Computed values

Crystal	Symmetry	System	observed	Theory	Remark	Result
calcium aluminum oxide Ca2Al2O5	Ima2	-	-	DFT (LDA)	-	theoretical widest band gap in the vicinity of the Fermi level 3.798 eV; theoretical electronic gap between occupied and empty levels 3.798 eV
cesium tin zinc telluride Cs2SnZn2Te4	P-1	neutral interstitial tin, 27-site supercell	-	optB88-vdW+U	-	theoretical widest band gap in the vicinity of the Fermi level 0.264 eV; theoretical electronic gap between occupied and empty levels 0.264 eV
cesium lutetium silver bromide Cs2LuAgBr6	Fm-3m	neutral oxygen interstitial, 30-site supercell	-	DFT-PBEsol	-	theoretical widest band gap in the vicinity of the Fermi level 2.406 eV; theoretical electronic gap between occupied and empty levels 2.406 eV
lithium lanthanum ruthenium oxide LiLa2RuO6	P21/c	neutral interstitial oxygen, 40-site supercell	-	PBE0	not the ground state	theoretical widest band gap in the vicinity of the Fermi level 3.089 eV; theoretical electronic gap between occupied and empty levels 3.089 eV; net spin magnetic moment per cell 12 μB; largest single-site spin moment (m_max) 1.813 μB
LiH3NI	P21	silver atom occupying a lithium lattice site, substitution level 1/12	-	HSE06+D3	-	theoretical widest band gap in the vicinity of the Fermi level 4.775 eV; theoretical electronic gap between occupied and empty levels 4.775 eV
CuSiO3	Pmma	-	CuSiO3 (dehydrated dioptase, R-3): band gap = 3.52 eV (powder, 300 K, UV-VIS reflectance)	DFT-r2SCAN	not the ground state	theoretical widest band gap in the vicinity of the Fermi level 1.433 eV; theoretical electronic gap between occupied and empty levels 1.366 eV
alpha-V2O5	-	sodium atom occupying a vanadium lattice site, substitution level 1/8	undoped V2O5 (Pmmn): band gap = 2.1 eV	DFT-HSE06	-	theoretical widest band gap in the vicinity of the Fermi level 3.194 eV; theoretical electronic gap between occupied and empty levels 3.194 eV; net spin magnetic moment per cell 2 μB; largest single-site spin moment (m_max) 0.862 μB
cesium copper cadmium selenide CsCuCdSe2	C2/m	neutral copper vacancy defect, 30-site supercell	-	DFT-r2SCAN	-	theoretical widest band gap in the vicinity of the Fermi level 2.012 eV; theoretical electronic gap between occupied and empty levels 0.000 eV